DFT results

Formula  Symmetry  System  Functional  Remark  Result  lab value
ordered K0.25Li0.75BO2  R-3  calculated at 300 K  r²SCAN  -  frequency at 50% cumulative lattice thermal conductivity for 100 nm grains 60 cm⁻¹; frequency at 90% cumulative lattice thermal conductivity for 100 nm grains 149 cm⁻¹  -
guanajuatite (bismuth selenide)  -  calculated at 300 K  r2SCAN+rVV10  -  κL,b 1.4 W/m-K  Bi2Se3 (R-3m): thermal conductivity 1.63 W/(m K) (roughly, in the basal plane, the lattice's part, at room temperature, on a bulk sample)
Sr4As2O  I4/mmm  -  r2SCAN+rVV10  -  average phonon frequency of the Sr atoms 112 cm⁻¹; average phonon frequency of the As atoms 118 cm⁻¹; average phonon frequency of the O atoms 313 cm⁻¹  -
GaCrV2O6  R3  -  r2SCAN+U  -  largest phonon frequency in the Brillouin zone 694 cm⁻¹; highest zone-centre LO frequency 683 cm⁻¹; arithmetic mean of the phonon frequencies 386 cm⁻¹; θD (from mean phonon frequency) 741 K; maximum phonon gap width Δω_max 0 cm⁻¹; zero-point vibrational energy 71.8 meV per atom  -
ZnInGaTeSe3  P1  -  r2SCAN and r2SCAN+rVV10  signs depend on the cell's orientation  EO coefficient r52 4.23 pm/V; EO coefficient r41 4.17 pm/V; EO coefficient r63 3.81 pm/V; EO coefficient r22 0.86 pm/V; EO coefficient r43 0.81 pm/V; EO coefficient r23 0.49 pm/V  -
Gd3CdAlS7  P6_3  -  r²SCAN  -  average on-site IFC (Gd) 108 N/m; average on-site IFC (Cd) 96 N/m; average on-site IFC (Al) 206 N/m; average on-site IFC (S) 116 N/m  -
SrZrGeO5  C2/c  n-type carriers  HSE06 with spin–orbit coupling  -  S (300 K, doping 1e+18 cm⁻³) -409 uV/K; S (300 K, doping 1e+19 cm⁻³) -218 uV/K; S (300 K, doping 1e+20 cm⁻³) -72 uV/K  -
TmBi2O4I  P4/mmm  n-type carriers  HSE06  -  S (900 K, doping 1e+18 cm⁻³) -458 uV/K; S (900 K, doping 1e+19 cm⁻³) -264 uV/K; S (900 K, doping 1e+20 cm⁻³) -103 uV/K  -
LaMgGa  P-62m  n-type carriers  r2SCAN with spin–orbit coupling  The undoped crystal's own electrons and holes change the coefficient by 10 μV/K or more up to 10²¹ per cm³ at 300 K, up to 10²¹ at 600 K and up to 10²¹ at 900 K, and the second set's often at heavier doping and lower temperature too. Those values hang on the overlap, and on giving electrons and holes the same relaxation time. r2SCAN can close a real gap. HSE06 gives these bands no gap  maximum power factor divided by relaxation time at 300 K 9.4 ×10¹⁰ W/(m K² s); maximum power factor divided by relaxation time at 600 K 19 ×10¹⁰ W/(m K² s); maximum power factor divided by relaxation time at 900 K 16 ×10¹⁰ W/(m K² s)  -
Al2Ge2O7  C2/c  calculated at 600 K  r²SCAN  -  wavenumber below which vibrational modes carry 50% of the heat current 62 cm⁻¹; wavenumber below which vibrational modes carry 90% of the heat current 257 cm⁻¹  -
PdAg2S  Cmcm  -  HSE06 with spin–orbit coupling  -  conductivity-to-relaxation-time ratio (undoped, c direction, 300 K) 180 ×10¹⁸ per Ω m s; conductivity-to-relaxation-time ratio (undoped, c direction, 600 K) 180 ×10¹⁸ per Ω m s; conductivity-to-relaxation-time ratio (undoped, c direction, 900 K) 180 ×10¹⁸ per Ω m s  -
CaP2N4  Cc  -  r²SCAN  -  constant-volume specific heat capacity at 298 K 0.648 J g⁻¹ K⁻¹  -